{"compound": "V2CAs", "space_group": "P63/mmc", "method": "BEEF-vdW", "longitudinal sound speed [km/s]": 7.29, "shear sound velocity [km/s]": 4.16, "θ_Debye [K]": 597, "experiment": "Debye temperature 444 K (211 MAX phase, calorimetric)"}
{"compound": "YAG (YAG)", "method": "revPBE", "longitudinal sound speed [km/s]": 8.18, "shear sound velocity [km/s]": 4.76, "θ_Debye [K]": 701, "experiment": "longitudinal speed of sound 8.52 km/s (garnet, 298 K, zero-pressure intercept of fit to high-pressure data, sideband fluorescence), transverse speed of sound 4.95 km/s, Debye temperature 754 K (cubic, single crystal)"}
{"compound": "double perovskite barium nickel tungstate", "method": "vdW-DF3-opt2", "longitudinal sound speed [km/s]": 5.54, "shear sound velocity [km/s]": 3.07, "θ_Debye [K]": 431}
{"compound": "LiCa₃OsO₆", "space_group": "R-3c", "method": "GGA-PBEsol", "longitudinal sound speed [km/s]": 6.04, "shear sound velocity [km/s]": 3.40, "θ_Debye [K]": 493}
{"compound": "chalcopyrite CdSnP2", "space_group": "I-42d", "method": "LAK", "longitudinal sound speed [km/s]": 4.78, "shear sound velocity [km/s]": 2.65, "θ_Debye [K]": 291, "experiment": "Debye temperature 264 K (chalcopyrite)"}
{"compound": "potassium lutetium tungstate", "space_group": "C2/c", "method": "r2SCAN+D4", "longitudinal sound speed [km/s]": 4.62, "shear sound velocity [km/s]": 2.33, "θ_Debye [K]": 326, "experiment": "Debye temperature 303 K (calorimetric, T^3 term of the low-temperature heat capacity)"}
{"compound": "tetragonal strontium molybdate", "method": "optB88-vdW", "longitudinal sound speed [km/s]": 5.07, "shear sound velocity [km/s]": 2.75, "θ_Debye [K]": 370, "experiment": "longitudinal speed of sound 5.079 km/s (Hill average from single-crystal elastic constants, ultrasonic pulse), transverse speed of sound 2.712 km/s (Hill average from single-crystal elastic constants, ultrasonic pulse), Debye temperature 373 K (calorimetric, relaxation calorimetry)"}
{"compound": "LuCoC₂", "space_group": "Amm2", "method": "r²SCAN", "longitudinal sound speed [km/s]": 5.92, "shear sound velocity [km/s]": 3.37, "θ_Debye [K]": 492, "experiment": "Debye temperature 444 K (orthorhombic CeNiC2-type, calorimetric, low temperature specific heat)"}
{"compound": "magnesium aluminate spinel", "method": "optB88-vdW", "longitudinal sound speed [km/s]": 9.58, "shear sound velocity [km/s]": 5.36, "θ_Debye [K]": 822, "experiment": "longitudinal speed of sound 9.94 km/s (spinel), transverse speed of sound 5.65 km/s (spinel), Debye temperature 887 K (spinel, from elastic constants)"}
{"compound": "chalcopyrite ZnGeAs2", "space_group": "I-42d", "method": "r²SCAN", "longitudinal sound speed [km/s]": 4.93}
{"compound": "cubic indium phosphide", "space_group": "F-43m", "method": "r²SCAN", "longitudinal sound speed [km/s]": 4.90, "θ_Debye [K]": 300, "experiment": "longitudinal speed of sound 5.13 km/s (zincblende, 300 K), Debye temperature 321 K (zincblende, 0 K)"}
{"compound": "LuNiSi₃", "space_group": "Cmmm", "method": "LAK", "longitudinal sound speed [km/s]": 6.19, "shear sound velocity [km/s]": 3.73, "θ_Debye [K]": 487}